## Mn5Ga in Cmmm
r2SCAN results
average volume per atom: 14.6 Å3/atom

## Cd2TeSe in R3m
r2SCAN results
average volume per atom: 32.0 Å3/atom

## ScTi2W in Fm-3m
PBEsol results
average volume per atom: 17.1 Å3/atom

## monoclinic CaCoGe₂O₆ in C2/c
r2SCAN+U results
average volume per atom: 12.0 Å3/atom

## rhombohedral copper indium selenophosphate in R-3
r2SCAN+rVV10 results
average volume per atom: 24.1 Å3/atom

## tetragonal Ca₂BeSi₂O₇ in P-42₁m
r2SCAN results
average volume per atom: 11.4 Å3/atom
measured: volume 11.50 Å³/atom (diffraction)

## tetragonal BaPd₂In₂ in P4/nmm
r2SCAN+rVV10 results
average volume per atom: 24.4 Å3/atom

## B2 TiFe
r2SCAN results
average volume per atom: 12.7 Å3/atom
measured: volume 13.18 Å³/atom (diffraction)

## CaIrF6 in R-3
r2SCAN results
average volume per atom: 14.9 Å3/atom

## tetragonal PtSe in P4₂/mmc
r2SCAN results
average volume per atom: 21.6 Å3/atom

## Ag2MgGeSe4 in I-4
r2SCANh results
average volume per atom: 25.8 Å3/atom

## cubic cadmium(II) selenide in F-43m
r2SCAN+rVV10 results
average volume per atom: 28.4 Å3/atom
measured: CdSe (P63mc): volume 28.05 Å³/atom (diffraction)